First-principles data

r2SCAN+rVV10 run on Ta3Nb2C5 (space group Immm), (010) surface, 8.9 Å film finished: density of states within about 0.2 eV of the Fermi level = 0.293 states/eV per atom
r2SCAN+SOC run on Au₄Sn₂Bi₃ (space group C2/m) finished: density of states within about 0.2 eV of the Fermi level = 0.446 states/eV per atom
HSE06 hybrid DFT run on Ga₅Al₂As₄Sb₃ (space group P1), Sb_Al⁰ defect (next to 3 As and 1 Sb), 42 atoms/cell finished: computed gap between filled and empty levels = 0.000 eV, net spin moment of the cell = 0.000 μB, largest spin moment on one atom = 0.000 μB
MACE-MPA-0 (machine-learned potential) run on TaMo (space group C2/m) finished: volume = 16.8 Å³ per atom
r2SCAN meta-GGA run on Ge₄SSe₃ (space group Pc), Vac_Ge⁰ defect (site 4 of 4), 32 atoms per supercell, pure elements as reference (remark: doubtful: it includes the strain energy of another functional's geometry) finished: formation energy = 1.11 eV
r2SCAN meta-GGA run on PdCoO₂ delafossite, Co_Pd⁰ defect, 28 atoms/cell finished: density of states within about 0.4 eV of the Fermi level = 0.182 states/eV per atom, spin polarisation near the Fermi level = 3.13 %, net spin moment of the cell = 2.762 μB, largest spin moment on one atom = 2.341 μB
TASK run on In₇N₂P₂Sb₃ (space group R3m) finished: density of states within about 0.4 eV of the Fermi level = 0.099 states/eV per atom
DFT-LDA run on ScCu₉In₂ (space group C2/m), Cu_In⁰ defect, 36 atoms per supercell, pure elements as reference (remark: doubtful: it includes the strain energy of another functional's geometry) finished: formation energy = 0.97 eV
DFT (PBEsol) run on Sn₂GeSi₂ (space group P1) finished: computed widest gap near the Fermi level = 0.201 eV, computed gap between filled and empty levels = 0.201 eV
DFT (PBEsol) run on V₂AgO₆(100) (space group P1̄), 13.8 Å thick film finished: largest spin moment on one atom = 0.403 μB
r2SCAN+SOC run on Ir₂Si (space group Pnma), Sn_Si defect, 1 out of 8 finished: density of states within about 0.4 eV of the Fermi level = 0.477 states/eV per atom
DFT (PBEsol) run on Ag₄Zn₂TiGeSe₈ (space group C2) finished: volume = 24.2 Å³ per atom
DFT (PBEsol) run on Y₂Ni₆B, thin (111)-oriented layer, around 9 Å in thickness, indices relative to the ordered structure's axes, outermost Y exchanged for Dy finished: work function = 3.68 eV
GFN1-xTB (tight binding) run on InAl₃As₄ (space group Pmm2) finished: volume = 22.6 Å³ per atom
r2SCAN meta-GGA run on Sc₈Bi₃SbS₄ (space group Fmm2) finished: density of states within about 0.4 eV of the Fermi level = 0.488 states/eV per atom, energy of mixing from Sc2SbS and Sc2BiS in the Pmmn structure = 1.425 meV/atom
HISS run on Pb4SnS3Se2 (space group Imm2) finished: computed widest gap near the Fermi level = 0.637 eV, computed gap between filled and empty levels = 0.637 eV
optB88-vdW run on ZrAuGa(112̄0) (space group P6̄m2), 8.7 Å thick film (remark: doubtful: it includes the strain energy of another functional's geometry) finished: surface energy = 1.80 J/m²
DFT (PBEsol) run on AsOF (space group Cc), Ge_As defect, 1 out of 12 finished: net spin moment of the cell = 1 μB
r2SCAN meta-GGA run on Li2O (space group Fm-3m), Fe substituting for Li, 1 in 32 finished: substitution energy = 4.37 eV
DFT (PBEsol) run on low-temperature orthorhombic La₂NiO₄ finished: lattice constant a = 5.297 Å, lattice constant b = 12.80 Å, lattice constant c = 5.346 Å [experimental value: a = 5.432, b = 12.488, c = 5.528 Å (diffraction, on the paper's own axes)]
DFT-LDA run on CaHgSn(101̄0) (space group P6₃mc), 4.2 Å thick film finished: density of states within about 0.2 eV of the Fermi level = 0.483 states/eV per atom
r2SCAN meta-GGA run on CaAuAl(100) (space group P4/nmm), 15.0 Å thick film finished: mean distance to the nearest neighbour = 2.761 Å, distance between the film's outermost nuclei = 12.86 Å, shortest distance between two atoms = 2.527 Å
HSE12s run on MgBi₂F₁₂ (space group P1̄), free-standing 2D crystal, 2L finished: computed band gap = 5.38 eV
DFT-LDA run on Ti₂Pt₃Zn₂(101̄1) (space group R3̄m), 11.2 Å thick film finished: computed band gap = 0.00 eV
DFT (PBEsol) run on Mn₂Pt₅Zn(100) (space group Pbam), 10.9 Å thick film finished: computed band gap = 0.00 eV
DFT (PBEsol) run on V₄Au₂CN(101̄0) (space group P3̄m1), 10.1 Å thick film finished: work function = 3.82 eV
TASK run on Th3P4-type Th₃As₄, Sn_As defect, 1 out of 16 (remark: doubtful) finished: refractive index at 589 nm = 3.899
HSE06 hybrid DFT run on Ag₅Cu₄ (space group I4mm), Vac_Ag⁰ defect (site 1 of 5), supercell size: 36 atoms, chemical potential limit: Ag-rich (remark: doubtful: it includes the strain energy of another functional's geometry) finished: formation energy = 0.67 eV
GW (G₀W₀@r2SCAN) run on M'-YTaO4 (space group P2/c) finished: computed widest gap near the Fermi level = 6.046 eV, computed gap between filled and empty levels = 6.046 eV [experimental value: optical gap 5.1 eV (at an unstated temperature, from absorption and luminescence, on a powder)]
N12 run on Hf₄InC₂Sb, thin (112̄0)-oriented layer, around 8 Å in thickness, indices relative to the ordered structure's axes, outermost Sb exchanged for Bi finished: work function = 3.33 eV
PBEsol+DMFT run on TiAu2 (space group I4/mmm) finished: largest lasting moment of a d shell in the paramagnet = 0.423 μB, largest instantaneous moment of a d shell = 1.687 μB
r2SCAN+D3(BJ) run on Bi₂InO₄F (space group C2/m) finished: formation energy = -1.70 eV per atom